Computed values

| compound | space group | case | functional | remark | result | expt. |
|---|---|---|---|---|---|---|
| Zn3NCl2I | Pm, monoclinic | - | r²SCAN+rVV10 | - | calculated minimum direct energy gap 1.805 eV | - |
| ZrTaMo2 | Fm-3m | on the lattice of ZrTaNb2 | SCAN+rVV10 | - | mean density of states in a window of roughly ±0.2 eV centred on EF 1.276 states/eV per atom; average vF 4.897 10⁵ m/s | - |
| Ga6As5Sb | P3m1, trigonal | - | DFT (PBEsol) | - | enthalpy of formation -0.25 eV per atom | - |
| ZrGaAl2 | I4/mmm | - | r2SCAN meta-GGA | - | enthalpy of formation -0.53 eV per atom | - |
| silver copper antimonide AgCuSb | F-43m, cubic | -4.5% biaxial strain parallel to (001) | DFT (PBEsol) | - | softest optical mode frequency at q = 0 (negative if unstable) 85.25 cm^-1 | - |
| yttrium tin selenide Y2SnSe | R-3m, rhombohedral | - | PET-OMat-S (machine-learned potential) | - | elastic stiffness constant C44 48.11 GPa; ν (Hill average) 0.300; longitudinal sound speed in the polycrystalline material 4.073 km s⁻¹; polycrystalline transverse sound velocity 2.177 km s⁻¹; Debye temperature from elastic constants 240.3 K | - |
| LiMn2GaO4 | I-42m | - | HSE06 hybrid DFT | not the ground state | enthalpy of formation -1.96 eV per atom | - |
| BaSeSO6 | R3, rhombohedral | +0.8% biaxial strain parallel to (0001) | r²SCAN+D3(BJ) | - | strain energy 0.476 meV per atom; average in-plane stress (σxx + σyy)/2 (tensile > 0) 0.298 GPa | - |
| CeZrPd2Sb2 | C2/m | -3% uniaxial strain along [11-20] | SevenNet-l3i5 (machine-learned potential) | - | cell volume per atom 22.1 A^3/atom | - |
| InAlSb2 | Pmn21 | - | RS-DDH | - | calculated minimum direct energy gap 0.951 eV | - |
| chromatite (calcium chromate) | - | - | vdW-DF2 | - | cell volume per atom 14.5 A^3/atom | volume = 13.89 Å³/atom (diffraction) |
| Ag4Cl3Br | I-42m | - | DFT (PBEsol) | - | elastic stiffness constant C13 37.54 GPa; elastic stiffness constant C33 40.18 GPa; elastic stiffness constant C44 4.55 GPa; ν (Hill average) 0.465 | - |
| magnesium tin telluride MgSnTe | F-43m, cubic | in the MgPtTe lattice | DFT (PBEsol) | - | average nearest-neighbour interatomic distance 2.741 Å; mean bond length between the Sn site and its 8 nearest neighbours 2.741 Å | - |
| half-Heusler HfRhAs | F-43m, cubic | - | M08-HX | - | calculated minimum direct energy gap 3.248 eV | - |
| MgSc2Au | Fm-3m | - | DFT-LDA | - | mean density of states in a window of roughly ±0.2 eV centred on EF 0.876 states/eV per atom; average vF 3.025 10⁵ m/s | - |
| fluorite-type magnesium fluoride | - | - | evGW0@r²SCAN | - | calculated minimum direct energy gap 12.00 eV | MgF2 (P42/mnm): band gap = 12.4 eV (reflectance) |
| CdGaAlSTeSe2 | P1, triclinic | - | PET-MAD-S 1.6+D3(BJ) (machine-learned potential) | - | enthalpy of formation -0.81 eV per atom | - |
| intermetallic RuAg3 | P-6m2, hexagonal | - | PBEsol+DMFT | - | largest long-lived d-shell local moment in the paramagnetic state 0.604 μB; maximum instantaneous local moment of a d shell 1.686 μB; quasiparticle mass enhancement factor m*/mb 1.602 | - |
| ordered FrTlI1.5Br0.5 | Pm, monoclinic | uniaxial strain ∥ [001]: -1% | DFT (PBEsol) | - | calculated E_gap 2.70 eV | - |
| intermetallic Ag3CuIn2 | Pm, monoclinic | +2.25% [001]/[010] shear strain | PET-OMat-S (machine-learned potential) | without LO-TO splitting | maximum zone-center phonon frequency (no LO-TO splitting) 162 cm^-1 | - |
| gallium bismuth antimonide Ga2BiSb | P-4m2, tetragonal | - | r2SCAN meta-GGA | - | cell volume per atom 30.4 A^3/atom | - |
| intermetallic V6CuAu | Pm-3, cubic | - | MACE-MPA-0 (machine-learned potential) | - | K0 133 GPa | - |
| intermetallic MgRhPtAu | Pmmm, orthorhombic | - | DFT (PBEsol) | - | mean density of states in a window of roughly ±0.2 eV centred on EF 0.989 states/eV per atom; average vF 3.693 10⁵ m/s; G_VRH 67.90 GPa; Young's modulus E in the Hill approximation 181.0 GPa; ν (Hill average) 0.333; longitudinal sound speed in the polycrystalline material 4.371 km s⁻¹ | - |
| intermetallic SrCoGa | P4/nmm, tetragonal | - | r2SCAN meta-GGA | - | calculated E_gap 0.00 eV | - |
| Zr3AlC2 MAX phase | P63/mmc | - | DFT (PBEsol) | - | mean density of states in a window of roughly ±0.4 eV centred on EF 0.316 states/eV per atom | - |
| ordered CsBa0.5Sr0.5Bi | P-4m2, tetragonal | - | HSE06 hybrid DFT | - | cell volume per atom 53.3 A^3/atom | - |
| hafnium zirconium nitride Hf2ZrN | Immm, orthorhombic | - | N12 | - | enthalpy of formation -0.91 eV per atom | - |
| Ba2LaNbO6 | R-3 | on the lattice of Ba2LaBiO6 | DFT (PBEsol) | - | softest optical mode frequency at q = 0 (negative if unstable) 18.14 cm^-1; mean electronic dielectric constant ε∞ 4.901; static refractive index n(0) averaged over directions 2.214; signed birefringence (nε − nω) -0.017 | - |
| intermetallic PtCu2Al | P4/mmm, tetragonal | - | DFT (PBEsol) | - | enthalpy of formation -0.49 eV per atom | - |
| Hg2OS | Cm, monoclinic | - | r2SCAN meta-GGA | - | cell volume per atom 20.6 A^3/atom | - |
| intermetallic Sr3ZnIn2 | P4/mmm, tetragonal | in the Sr3MgIn2 lattice | r2SCAN meta-GGA | - | mean density of states in a window of roughly ±0.2 eV centred on EF 0.620 states/eV per atom; unscreened plasma energy averaged over polarisation directions 4.993 eV; ħω_p,ab 5.030 eV; Drude plasma frequency for light polarized along c 4.918 eV; directionally averaged resistivity–mean free path product 15.02 10⁻¹⁶ Ω m²; product of resistivity and electron mean free path in the ab plane 14.95 10⁻¹⁶ Ω m² | - |
| YSc2AlN4 | R-3m | +0.8% biaxial strain in the (10-10) plane | DFT (PBEsol) | - | strain energy 1.877 meV per atom; average in-plane stress (σxx + σyy)/2 (tensile > 0) 3.305 GPa | - |